At the r²SCAN level, the tin germanide SnGe (space group Imm2, #44) (applied [010]–[100] shear of +3.38%) (remark: without LO-TO splitting) shows a highest zone-center phonon frequency of 250 cm⁻¹. According to PET-MAD-S 1.6 (machine-learned potential), the calcium silver magnesium silicide CaAgMgSi₂ (space group I4̄m2, #119) (remark: without LO-TO splitting) has a highest zone-center phonon frequency of 446 cm⁻¹. According to SevenNet-0 (machine-learned potential), Sc4SbS4 (space group I4/m) (remark: without LO-TO splitting) has a highest zone-center phonon frequency of 247 cm⁻¹. According to r²SCAN, the lithium potassium bismuth chloride LiK₂BiCl₆ (space group R3, #146) (remark: without LO-TO splitting) has a highest zone-center phonon frequency of 269 cm⁻¹. At the BEEF-vdW level, the calcium palladium hydride CaPdH₂ (space group R3̄m, #166) (remark: without LO-TO splitting) shows a highest zone-center phonon frequency of 1750 cm⁻¹. According to r²SCAN, fluorite-type Sn₂Pt (remark: without LO-TO splitting) has a highest zone-center phonon frequency of 142 cm⁻¹. According to r²SCAN, PbSnSi₂O₈ (space group C2/m, #12) (remark: without LO-TO splitting) has a highest zone-center phonon frequency of 827 cm⁻¹. At the PET-MAD-S 1.6 (machine-learned potential) level, ZnAuAgGeTe₄ (space group I4̄, #82) (remark: without LO-TO splitting) shows a highest zone-center phonon frequency of 205 cm⁻¹. At the r²SCAN level, Ti3Pt4 (space group I4/mmm) (remark: without LO-TO splitting) shows a highest zone-center phonon frequency of 277 cm⁻¹. At the PET-OMat-S+D3(BJ) (machine-learned potential) level, the zirconium sulfide ZrS₂ (space group P6₃mc, #186) ([112̄0] axis strained by +3%, remaining dimensions unchanged) (remark: without LO-TO splitting) shows a highest zone-center phonon frequency of 337 cm⁻¹. Experiment gives unstrained ZrS2 (1T trigonal, P-3m1) a highest zone-centre phonon of 334 cm⁻¹ (300 K, micro-Raman spectroscopy). At the GGA-PBEsol level, the barium lutetium oxide Ba₂Lu₂O₅ (space group P4/mmm, #123) (remark: without LO-TO splitting) shows a highest zone-center phonon frequency of 723 cm⁻¹. At the r²SCAN level, Ca2ThS4 (space group Cmmm) (-4.5% uniaxial strain along [001]) (remark: without LO-TO splitting) shows a highest zone-center phonon frequency of 293 cm⁻¹.